Computed values

| Formula | Symmetry | Case | Functional | Result | measured |
|---|---|---|---|---|---|
| Ca1 Cu1 Sc1 Se3 | No. 63 | Cu-site Cd, 1 in 6 | r2SCAN meta-GGA | lattice parameter along the a axis 3.913 Å; unit cell dimension b 13.15 Å; lattice constant c 10.26 Å; average distance from the dopant site to its 4 nearest neighbors 2.561 Å; ΔV/V (per-atom volumes) 2.057 % | - |
| Mo1 Nb2 Se4 Te2 | No. 156 | Nb-site Ta (site 2 of 2), 25% Ta | rVV10 | lattice parameter along the a axis 3.532 Å; lattice constant c 20.62 Å; average distance from the dopant site to its 6 nearest neighbors 2.643 Å; ΔV/V (per-atom volumes) -0.059 % | - |
| Ag1 Cd1 Cu1 Se4 Sn1 | No. 82 | Se-site S, 1 in 20 | r2SCAN meta-GGA | lattice parameter along the a axis 5.847 Å; lattice constant c 12.18 Å; average distance from the dopant site to its 4 nearest neighbors 2.460 Å; ΔV/V (per-atom volumes) -0.731 % | - |
| Ge8 S1 Se6 Te1 | No. 1 | Ge-site Sn (site 4 of 8), 1 in 24 | DFT (PBEsol) | lattice parameter along the a axis 3.947 Å; unit cell dimension b 7.022 Å; lattice constant c 13.62 Å; average distance from the dopant site to its 6 nearest neighbors 2.945 Å; ΔV/V (per-atom volumes) 0.936 % | - |
| Be2 Cl3 I1 | No. 8 | Be-site Ga, 1 in 12 | r2SCAN+D3(BJ) | lattice parameter along the a axis 11.85 Å; unit cell dimension b 5.482 Å; lattice constant c 5.493 Å; average distance from the dopant site to its 3 nearest neighbors 2.459 Å; ΔV/V (per-atom volumes) 2.605 % | - |
| Ti2CuSn | P4/mmm | Au substituting for Cu, 1 in 8 | r2SCAN meta-GGA | lattice parameter along the a axis 3.996 Å; lattice constant c 4.158 Å; average distance from the dopant site to its 12 nearest neighbors 2.901 Å; ΔV/V (per-atom volumes) 1.026 % | - |
| Ga1 In3 S2 Se2 | No. 156 | S-site As (site 4 of 4), 1 in 12 | r2SCAN+D3(BJ) | lattice parameter along the a axis 3.896 Å; lattice constant c 32.66 Å; average distance from the dopant site to its 3 nearest neighbors 2.561 Å; ΔV/V (per-atom volumes) 0.447 % | - |
| δ′-SrSiO3 | No. 14 | Si-site Ge (site 1 of 2), 1 in 8 | HSE06 hybrid DFT | lattice parameter along the a axis 7.501 Å; unit cell dimension b 6.124 Å; lattice constant c 13.51 Å; average distance from the dopant site to its 4 nearest neighbors 1.754 Å; ΔV/V (per-atom volumes) 0.955 % | - |
| Ge2 Mg1 Ru2 | No. 139 | - | r2SCAN meta-GGA | lattice parameter along the a axis 4.212 Å; lattice constant c 9.550 Å | - |
| Zr2Nb2CN | P4mm | W substituting for Nb (next to 4 C and 1 N), 1 in 8 | r2SCAN meta-GGA | lattice parameter along the a axis 3.136 Å; lattice constant c 9.193 Å; average distance from the dopant site to its 5 nearest neighbors 2.202 Å; ΔV/V (per-atom volumes) -0.664 % | - |
| Ag5Al | P4/mmm | - | r2SCAN meta-GGA | lattice parameter along the a axis 2.913 Å; lattice constant c 11.96 Å | - |
| Zr3RhCu2Al3 | P-62m | - | r2SCAN meta-GGA | lattice parameter along the a axis 6.554 Å; lattice constant c 4.061 Å; crystallographic density Dx 6.426 g cm⁻³; avg. NN distance rNN 2.604 Å; Zr–neighbour distance averaged over the 15 closest atoms 3.080 Å | - |
| MgCu2SiS2Se2 | C2 | P substituting for S, 1 in 8 | r2SCAN meta-GGA | lattice parameter along the a axis 11.92 Å; unit cell dimension b 5.521 Å; lattice constant c 5.532 Å; average distance from the dopant site to its 4 nearest neighbors 2.278 Å; ΔV/V (per-atom volumes) 0.418 % | - |
| NiCd3 | Pm-3m | Au substituting for Cd, 8.33% Au | DFT (PBEsol) | lattice parameter along the a axis 4.080 Å; average distance from the dopant site to its 12 nearest neighbors 2.871 Å; ΔV/V (per-atom volumes) -1.080 % | - |
| Ba1 Ca2 O1 Sb2 Sr1 | No. 107 | O-site As, 1 in 5 | r2SCAN meta-GGA | lattice parameter along the a axis 4.920 Å; lattice constant c 17.61 Å; average distance from the dopant site to its 5 nearest neighbors 2.758 Å; ΔV/V (per-atom volumes) 4.114 % | - |
| Ge5 Se3 Sn1 Te3 | No. 8 | Se-site Sb (next to 6 Ge), 1 in 9 | r2SCAN meta-GGA | lattice parameter along the a axis 14.76 Å; unit cell dimension b 4.071 Å; lattice constant c 12.13 Å; average distance from the dopant site to its 6 nearest neighbors 2.922 Å; ΔV/V (per-atom volumes) -0.992 % | - |
| C49-TiSi2 | - | - | r2SCAN meta-GGA | lattice parameter along the a axis 3.528 Å; unit cell dimension b 13.51 Å; lattice constant c 3.565 Å; crystallographic density Dx 4.066 g cm⁻³; avg. NN distance rNN 2.489 Å; smallest interatomic separation 2.379 Å | density 3.85 g/cm³ (C49, X-ray); TiSi2 (Cmcm): a = 3.55, b = 13.49, c = 3.55 Å (film, X-ray diffraction, on the paper's own axes) |
| Cu1 O4 S1 | No. 112 | O-site Cl, 1 in 16 | DFT (PBEsol) | lattice parameter along the a axis 4.909 Å; lattice constant c 6.819 Å; average distance from the impurity site to its closest neighbour 2.071 Å; ΔV/V (per-atom volumes) 3.859 % | - |
| Ag1 Al1 | No. 11 | - | r2SCAN meta-GGA | lattice parameter along the a axis 6.662 Å; unit cell dimension b 3.011 Å; lattice constant c 6.738 Å | - |
| Pt4 S1 Se9 V1 | No. 156 | Se-site Te (site 8 of 9), 1 in 27 | r2SCAN+D3(BJ) | lattice parameter along the a axis 3.697 Å; lattice constant c 26.52 Å; average distance from the dopant site to its 3 nearest neighbors 2.619 Å; ΔV/V (per-atom volumes) 1.201 % | - |
| Ti2AgCu3 | P3m1 | - | r2SCAN meta-GGA | lattice parameter along the a axis 2.726 Å; lattice constant c 13.34 Å; crystallographic density Dx 7.624 g cm⁻³; avg. NN distance rNN 2.652 Å; smallest interatomic separation 2.518 Å | - |
| Rh6 V1 W1 | No. 187 | - | r2SCAN meta-GGA | lattice parameter along the a axis 5.426 Å; lattice constant c 4.313 Å | - |
| AgCrTiS4 | P2 | Ta substituting for Ti (site 2 of 2), 1 in 4 | r2SCAN meta-GGA | lattice parameter along the a axis 5.994 Å; unit cell dimension b 6.923 Å; lattice constant c 6.470 Å; average distance from the dopant site to its 6 nearest neighbors 2.449 Å; ΔV/V (per-atom volumes) 0.063 % | - |
| BaAu2AlSn | P4/nmm | - | r2SCAN meta-GGA | lattice parameter along the a axis 4.787 Å; lattice constant c 10.71 Å | - |